- orthorhombic Cd2SnMgO4 (cadmium tin magnesium oxide) [Pmm2], +0.8% biaxial strain in the (001) plane: PBE length of lattice vector a 3.606 Å, b-axis lattice constant 7.529 Å, c lattice constant 4.847 Å, crystallographic density D_x 5.449 g/cm3, mean NN distance 2.096 Å, d_min(Sn–first shell) 2.192 Å
- hexagonal W2SSe3 [P-6m2]: PBE+D3(BJ) ΔH_f -0.7 eV/atom
- CuIn2Al3O8 [Cm], +1.6% biaxial strain in the (001) plane, other dimensions held: MACE-MPA-0 (machine-learned potential) ΔE vs. the undeformed cell 6.258 meV per atom, mean biaxial stress (tension positive) 5.319 GPa
- InSe [I4/mcm], on the lattice of InTe: r2SCAN frequency of the lowest Γ-point optical mode (negative values denote imaginary frequencies) -45.70 1/cm
- argutite (germanium(IV) oxide): LDA ΔH_f -2.1 eV/atom [experiment: formation enthalpy -580.1 kJ/mol (298.15 K)]
- monoclinic Nb5O12 (niobium oxide) [C2], +1.6% biaxial strain in the (100) plane: optB88-vdW (remark: doubtful: the average over energy may be far from the value at the Fermi level itself, and can even change the other way) near-Fermi-level density of states (DOS, window half-width ≈ 0.4 eV) 0.264 states/eV per atom
- monoclinic HfWO5 (hafnium tungsten oxide) [Cc]: SevenNet-l3i5 (machine-learned potential) frequency of the lowest Γ-point optical mode (negative values denote imaginary frequencies) 73.29 1/cm
- hexagonal tungsten monophosphide [P-6m2]: PBE volume 15 Å3/atom [experiment: WP (Pnma): volume 14.39 Å³/atom (diffraction)]
- tetragonal HfZrN2 (hafnium zirconium nitride) [P4/mmm]: PBE compression modulus 262 GPa
- WMoAl10 [P312], at 8 GPa: PBE relative volume variation -5.599 %
- cubic cobalt metal [Fm-3m]: PW91 volume 11 Å3/atom [experiment: volume 11.17 Å³/atom (diffraction)]
- orthorhombic IrMn intermetallic [Cmmm]: PBEsol (remark: not the ground state) volume 14 Å3/atom [experiment: IrMn (P4/mmm): volume 13.53 Å³/atom (diffraction)]